How well do first-principles methods describe C12H14I6N2 (P-1)?

Volume
- calculated, r²SCAN+rVV10: 15.13 Å³/atom
- experiment: 16.00 Å³/atom (296 K, diffraction)